First-principles data

| compound | symmetry | theory | result | lab value |
|---|---|---|---|---|
| cubic ordered TlI0.5Br0.5 | Fm-3m | HSE06+D3 | theoretical least direct gap 2.28 eV; density 7.73 g/cm³; energy above competing phases 16 meV/atom | - |
| Na2PdS2 | Cmc21 | HSE | theoretical least direct gap 2.59 eV | - |
| monoclinic ordered BiI0.5Br0.5 | C2/m | HSE | theoretical least direct gap 1.07 eV | BiI0.5Br0.5 (alloy, C2/m): band gap = 0.1 eV (77 K, laser ARPES on cleaved) |
| rhombohedral BiCrO3 | R3c | r²SCAN | theoretical least direct gap 2.38 eV | - |
| CsAg3O2 | P-3m1 | r²SCAN | theoretical least direct gap 1.79 eV | - |
| orthorhombic LiBe2F5 | Ccc2 | r²SCAN+rVV10 | theoretical least direct gap 8.88 eV | - |
| Cs2AgInCl6 double perovskite | Fm-3m | HSE | theoretical least direct gap 2.59 eV; density 3.91 g/cm³; energy above competing phases -8 meV/atom | - |
| monoclinic Na2TiSe2S | C2/c | HSE | theoretical least direct gap 1.76 eV | - |